First-principles data

BeZn3Se4 [I-42m], (100) surface, 5.5 Å film; DFT-HSE06; electron affinity: 4.77 eV
Br1 H1 I1 Y1 [P-3m1], two-dimensional structure, 1L nanosheet; DFT (LDA) (remark: doubtful); ionization energy: 6.29 eV
ordered Sc0.625Al0.375N [R-3m], C atom occupying a N lattice site (site 3 of 4), x_C = 4.17%; DFT-HSE06; theoretical widest gap near the Fermi level: 0.875 eV; theoretical gap between filled and empty levels: 0.000 eV
ordered Zr0.5Ti0.5TaSi4 [Pmm2], Mn atom occupying a Ti lattice site, 1 in every 4 substituted; SevenNet-0 (machine-learned potential); substitution energy: 1.57 eV
Ru2 Sn1 Zr1 [P4/mmm], neutral Sn antisite on the Zr site, supercell size: 32 atoms, reference: pure elements; r2SCAN+rVV10; formation energy: 1.72 eV
La2Se3 [P21/m], (001) surface, 8.4 Å film; DFT-HSE06; theoretical band gap: 1.76 eV; vs measured: bulk La2Se3 (I-43d): band gap = 2.3 eV
Ca1 N2 Ti1 [Pmmn], P atom occupying a N lattice site (6-fold site), 1 in every 16 substituted; DFT-r2SCAN; substitution energy: 1.25 eV
MgYCoCu3 [R3m]; r2SCAN-L; density of states within about 0.4 eV of the Fermi level: 0.683 states/eV per atom; energy of mixing from MgYCu4 and MgYCo4 in the F-43m structure: 62.64 meV/atom
Hf1 S3 [P2_1/m], Zn atom occupying a S lattice site (site 2 of 3), 1 in every 24 substituted; r2SCAN+D3(BJ); lattice constant a: 5.132 Å; lattice constant b: 3.580 Å; lattice constant c: 8.956 Å; mean distance from the doped site to its nearest neighbour: 2.135 Å; change in volume per atom: 0.254 %
Cl3 Li1 Zn1 [Cmc2_1], Cu atom occupying a Zn lattice site, 1 in every 6 substituted; HISS; theoretical widest gap near the Fermi level: 3.269 eV; theoretical gap between filled and empty levels: 3.265 eV; net spin moment of the cell: 1 μB; largest spin moment on one atom: 0.748 μB
Nb1 S8 W3 [Pm]; r2SCAN+D3(BJ); formation energy: -1.07 eV per atom
Ag1 Al1 Sr2 [P2_1/m], (1 0 0) face, film 11.9 angstroms in thickness; DFT-HSE06 (remark: doubtful: it includes the strain energy of another functional's geometry); surface energy: 0.48 J/m²
In1 Sn1 [Pmmn], (0 0 1) face, film 20.1 angstroms in thickness; r2SCAN+SOC; surface energy: 0.35 J/m²
ordered In0.4Ga0.6N [I-4m2], neutral Ga self-interstitial, 50-atom host supercell; DFT-HSE06 (remark: doubtful); theoretical widest gap near the Fermi level: 0.837 eV; vs measured: In0.4Ga0.6N (alloy, P63mc): band gap = 2.05 eV (film, optical transmission)
ordered In0.5Ga1.5NAs [Cm], (0 1 0) face, film 5.4 angstroms in thickness; r2SCAN+D3(BJ); surface energy: 0.38 J/m²
NiAs-type NiPo, (10-10) face, film 7.2 angstroms in thickness; DFT-PBEsol; work function: 4.18 eV
ordered MgBr0.5I1.5 [Pm], two-dimensional structure, 3 monolayers; DFT (LDA); ionization energy: 6.52 eV
ordered Sn0.25Ge0.25Si0.5O2 [P2], neutral Si vacancy (site 2 of 2), supercell size: 24 atoms, reference: pure elements; DFT-r2SCAN; formation energy: 14.13 eV
β-Ta2N, (10-11) face, film 13.4 angstroms in thickness; r2SCAN+SOC; work function: 3.66 eV
Co7 Ge6 Zr4 [Im-3m], Sr atom occupying a Zr lattice site, 1 in every 8 substituted; DFT-r2SCAN; substitution energy: 2.53 eV
Ca2 Cu1 Ga4 Pt3 [P-4m2], Ag atom occupying a Cu lattice site, 1 in every 4 substituted; DFT-HSE06; density of states within about 0.4 eV of the Fermi level: 0.375 states/eV per atom
K1 La2 O6 Ta1 [R3], Mo atom occupying a Ta lattice site, 1 in every 4 substituted; DD-r2SCANH (remark: doubtful); theoretical widest gap near the Fermi level: 2.767 eV
B1 La1 N1 Pt1 [P4/nmm], (1 0 0) face, film 7.6 angstroms in thickness; r2SCAN+SOC; density of states within about 0.2 eV of the Fermi level: 0.436 states/eV per atom
TiPd4Al3 [R-3m], Sn substituting for Al (site 1 of 2), 1 in 12; DFT-PBEsol; density of states within about 0.4 eV of the Fermi level: 0.559 states/eV per atom
Ag5 Au1 Hg1 In1 Mg4 [P2/m]; DFT-PBEsol; formation energy: -0.24 eV per atom
Cr1 Ir3 [Pm-3m]; DFT (LDA); density of states within about 0.4 eV of the Fermi level: 0.814 states/eV per atom; spin polarisation near the Fermi level: 27.73 %; largest spin moment on one atom: 1.319 μB
Cr2 Mo1 [Fd-3m], W atom occupying a Cr lattice site, 1 in every 16 substituted; LAK; density of states within about 0.4 eV of the Fermi level: 1.125 states/eV per atom
tetragonal spinel ZnV2O4, Se atom occupying a Zn lattice site, 1 in every 4 substituted; DFT-r2SCAN (remark: not the ground state); substitution energy: 4.92 eV
Ba1 In2 Rh1 [Cmcm], (0 0 1) face, film 4.0 angstroms in thickness; rMS-RPBEl (remark: doubtful: it includes the strain energy of another functional's geometry); surface energy: 0.80 J/m²
F6 Na2 Zr1 [P-31m], neutral Zr self-interstitial, supercell size: 27 atoms, reference: pure elements; DFT-r2SCAN; formation energy: 3.69 eV
Mg2SiO4 [I41/amd], Nb substituting for Mg, 1 in 8; SCAN (remark: doubtful: it includes the strain energy of another functional's geometry); substitution energy: 4.38 eV
Hf7 Ta1 [Im-3m]; RPA@r2SCAN; formation energy: 0.22 eV per atom